zircon-type lutetium orthovanadate in I4₁/amd by PBE0 → calculated minimum direct band gap 5.206 eV [experiment: band gap = 3.8 eV (single crystal)]
orthorhombic-I hafnium oxide, +1.6% biaxial strain parallel to (001) by HSE06@PBE → calculated minimum direct band gap 5.845 eV [experiment: unstrained HfO2 (phase not stated): smallest direct gap = 5.9 eV]
trigonal Zn₂NCl in P3m1, -1% biaxial strain parallel to (0001) by LDA (remark: doubtful: the gap is so narrow that the bands may be crossed or inverted) → calculated minimum direct band gap 0.116 eV [experiment: unstrained Zn2NCl (Pna21): band gap = 3.21 eV]
A-type lanthanum oxide, under biaxial strain of +2.25% in the (0001) plane, other dimensions fixed by HSE06@PBE → calculated minimum direct band gap 5.866 eV [experiment: La2O3 (C-form, Ia-3): optical gap = 5.6 eV (film, onset of strong absorption, UV absorption edge)]
monoclinic MgZn₇Te₈ in Pm by HSE06@PBE → calculated minimum direct band gap 2.216 eV
CdZnS2 in P3m1, +1% biaxial strain in the (10-10) plane by vdW-DF-C09 → calculated minimum direct band gap 1.244 eV
triclinic MgH₂MoO₅ in P-1, uniaxial strain ∥ [001]: +2%, transverse dimensions constant by PBE0@PBE → calculated minimum direct band gap 6.667 eV
trigonal AlAsO₄ (aluminum arsenate) in P3₁21 by PBE → calculated minimum direct band gap 3.871 eV
α-Al2O3 in R-3c, -3.6% biaxial strain in the (0001) plane by PBE → calculated minimum direct band gap 6.442 eV [experiment: unstrained Al2O3 (α, R-3c): band gap = 8.7 eV (single crystal)]
InGaSe₂, freestanding sheet, isotropic in-plane strain of -0.75% by HSE06+D3(BJ) → calculated minimum direct band gap 2.708 eV
1T-hafnium disulfide in P-3m1, -3% biaxial strain parallel to (0001) by GW (G₀W₀@LDA) → calculated minimum direct band gap 2.454 eV
rutile (titanium dioxide), +1.5% biaxial strain parallel to (001) by GW (G₀W₀@PBE) → calculated minimum direct band gap 3.314 eV [experiment: unstrained TiO2 (rutile, P42/mnm): smallest direct gap = 3.2 eV]